{"formula": "K2In3Ga3", "sg": "R3m", "xc": "PW91", "cell volume per atom [Å³/atom]": 28.0}
{"formula": "ZnPtF6", "sg": "R-3", "case": "-1% [11-20] uniaxial strain", "observed": "unstrained ZnPtF6 (R-3): volume 12.37 Å³/atom (diffraction)", "xc": "PET-OMat-S (machine-learned potential)", "cell volume per atom [Å³/atom]": 13.1}
{"formula": "In2AlP2As", "sg": "P3m1", "xc": "LAK", "cell volume per atom [Å³/atom]": 25.6}
{"formula": "Fe2Co2Pt", "sg": "R3m", "xc": "EAM (force field)", "cell volume per atom [Å³/atom]": 12.0}